r²SCAN gives Ti6SnBi [Amm2] (remark: the magnetic order is undecided) a largest atomic moment of 1.14 μB, a magnetisation of 0.00 T, a size of the spin polarisation at Fermi level of 0.00 % and a lead of parallel spins over the best other order of -1 meV per magnetic atom.
r²SCAN predicts that Fe5Ni3 [Cmmm] has a largest atomic moment of 2.95 μB, a magnetisation of 2.09 T and a lead of parallel spins over the best other order of 92 meV per magnetic atom. As measured, Fe0.625Ni0.375 (alloy) has a saturation moment per atom of 1.914 μB (2 K, mean moment, mainly fcc).
r²SCAN gives SmMnSi2 [Cmcm] (remark: 4f moments left out) a largest atomic moment of 3.13 μB, a magnetisation of 0.00 T, a size of the spin polarisation at Fermi level of 0.00 % and a lead of parallel spins over the best other order of -50 meV per magnetic atom. Experiment gives it a net moment of 0.475 μB/atom (extrapolated to infinite field, at 4.2 K, by magnetic measurements, on a polycrystal).
r2SCAN+rVV10 predicts that Y2Mn2O7 [Fd-3m] has a largest atomic moment of 2.57 μB, a magnetisation of 0.58 T and a lead of parallel spins over the best other order of 1 meV per magnetic atom. Experiment gives Y2Mn2O7 (Fd-3m) a saturation moment per atom of 0.4818 μB (powder, 5 K, magnetization versus field).
HSE predicts that Ba7FeNb4V4O24 [C2] has a largest atomic moment of 3.40 μB, a magnetisation of 0.00 T and a lead of parallel spins over the best other order of -18 meV per magnetic atom.
r²SCAN gives Ba7MgMn4Fe4O24 [Cm] a largest atomic moment of 3.35 μB, a magnetisation of 0.66 T, a size of the spin polarisation at Fermi level of 100 % and a lead of parallel spins over the best other order of 11 meV per magnetic atom.
PBE0 predicts that MnZr8Si7O32 [C2] (remark: the magnetic order is undecided) has a largest atomic moment of 2.41 μB and a magnetisation of 0.07 T.
r²SCAN gives Bi12NiO20 [I23] (remark: the magnetic order is undecided) a largest atomic moment of 1.96 μB, a magnetisation of 0.09 T, a size of the spin polarisation at Fermi level of 100 % and a lead of parallel spins over the best other order of 2 meV per magnetic atom.
r²SCAN predicts that GaCr(BO3)2 [R-3] has a largest atomic moment of 2.46 μB, a magnetisation of 0.41 T and a lead of parallel spins over the best other order of 1 meV per magnetic atom.
r2SCAN+U+rVV10 gives Cu2VO3(PO4) [P-1] a largest atomic moment of 0.74 μB, a magnetisation of 0.00 T and a lead of parallel spins over the best other order of -7 meV per magnetic atom.
r²SCAN gives Ti4CO [P-3m1] a largest atomic moment of 0.14 μB, a magnetisation of 0.10 T, a size of the spin polarisation at Fermi level of 16 % and a lead of parallel spins over the best other order of 5 meV per magnetic atom.
r2SCAN+U gives FeIn(BO3)2 [R-3] a largest atomic moment of 4.08 μB, a magnetisation of 0.00 T and a lead of parallel spins over the best other order of -7 meV per magnetic atom.
r²SCAN gives Pr5Si3 [I4/mcm] (remark: 4f moments left out) a largest atomic moment of 0.36 μB, a magnetisation of 0.05 T, a size of the spin polarisation at Fermi level of 39 % and a lead of parallel spins over the best other order of 29 meV per magnetic atom.
r2SCAN+U predicts that MgNiGeO4 [Pnma] (remark: the magnetic order is undecided) has a largest atomic moment of 1.70 μB, a magnetisation of 0.31 T and a lead of parallel spins over the best other order of 0.0 meV per magnetic atom.
r2SCAN+rVV10 gives 1T-vanadium(IV) sulfide [P-3m1] (remark: the magnetic order is undecided) a largest atomic moment of 1.04 μB, a magnetisation of 0.22 T, a size of the spin polarisation at Fermi level of 63 % and a lead of parallel spins over the best other order of 3 meV per magnetic atom.
r²SCAN gives U3Ni4Si4 [Immm] a largest atomic moment of 2.12 μB, a magnetisation of 0.00 T and a size of the spin polarisation at Fermi level of 0.00 %.
r²SCAN gives Ti15VN16 [Im-3m] a largest atomic moment of 1.34 μB, a magnetisation of 0.00 T, a size of the spin polarisation at Fermi level of 0.00 % and a lead of parallel spins over the best other order of -16 meV per magnetic atom.
r2SCAN+U gives copper(I) chromite [P63/mmc] a largest atomic moment of 2.44 μB, a magnetisation of 0.00 T and a lead of parallel spins over the best other order of -7 meV per magnetic atom. As measured, CuCrO2 (R-3m) has an ordered moment of 2.8 μB (for Cr, give or take 0.2, the largest moment of an elliptical helix, at 5 K, by neutron diffraction, on a single crystal).
r²SCAN predicts that Ti3VC2 [Imma] has a largest atomic moment of 0.47 μB, a magnetisation of 0.00 T, a size of the spin polarisation at Fermi level of 0.00 % and a lead of parallel spins over the best other order of -7 meV per magnetic atom.
r²SCAN predicts that α-NiMoO4 [C2/m] has a largest atomic moment of 1.62 μB, a magnetisation of 0.00 T and a lead of parallel spins over the best other order of -1 meV per magnetic atom. In the lab, it shows an ordered moment of 1.45 μB (for Ni, 1.5 K, neutron powder diffraction).
r2SCAN+U+rVV10 predicts that Sr7Mn4O15 [P21/c] has a largest atomic moment of 2.47 μB, a magnetisation of 0.00 T and a lead of parallel spins over the best other order of -28 meV per magnetic atom.
r²SCAN predicts that Sc5As2 [C2/c] has a largest atomic moment of 0.23 μB, a magnetisation of 0.11 T, a size of the spin polarisation at Fermi level of 4 % and a lead of parallel spins over the best other order of 7 meV per magnetic atom.
r2SCAN+rVV10 predicts that CaScBi [I4/mmm] (remark: the magnetic order is undecided) has a largest atomic moment of 0.54 μB, a magnetisation of 0.11 T, a size of the spin polarisation at Fermi level of 54 % and a lead of parallel spins over the best other order of 1 meV per magnetic atom.
r²SCAN predicts that Ir8As23S [Pm] has a largest atomic moment of 0.23 μB, a magnetisation of 0.00 T and a lead of parallel spins over the best other order of -2 meV per magnetic atom.
HSEsol gives Pb7CrSn8Te16 [P1] a largest atomic moment of 3.96 μB and a magnetisation of 0.05 T.
HSE predicts that Sr7NiRh8Te8O48 [P1] (remark: the magnetic order is undecided) has a largest atomic moment of 1.67 μB, a magnetisation of 0.12 T and a lead of parallel spins over the best other order of 1 meV per magnetic atom.
r²SCAN gives Ti3Co4Ga [P4/mmm] a largest atomic moment of 1.21 μB, a magnetisation of 0.34 T, a size of the spin polarisation at Fermi level of 89 % and a lead of parallel spins over the best other order of 55 meV per magnetic atom.
r²SCAN gives Mg8In7WF40 [C2] (remark: the magnetic order is undecided) a largest atomic moment of 1.41 μB, a magnetisation of 0.05 T and a lead of parallel spins over the best other order of 0.0 meV per magnetic atom.
r²SCAN gives Ni2In-type MnNiGa a largest atomic moment of 3.75 μB, a magnetisation of 1.19 T, a size of the spin polarisation at Fermi level of 3 % and a lead of parallel spins over the best other order of 77 meV per magnetic atom.
r²SCAN predicts that Fe4AlGe [P3m1] has a largest atomic moment of 2.81 μB, a magnetisation of 1.50 T, a size of the spin polarisation at Fermi level of 57 % and a lead of parallel spins over the best other order of 29 meV per magnetic atom.
r²SCAN predicts that ZrCoSn [P-62m] has a largest atomic moment of 1.33 μB, a magnetisation of 0.00 T, a size of the spin polarisation at Fermi level of 0.00 % and a lead of parallel spins over the best other order of -90 meV per magnetic atom.
HSE predicts that Sr7Mn4InSb4O24 [P1] has a largest atomic moment of 4.05 μB, a magnetisation of 0.02 T and a lead of parallel spins over the best other order of -6 meV per magnetic atom.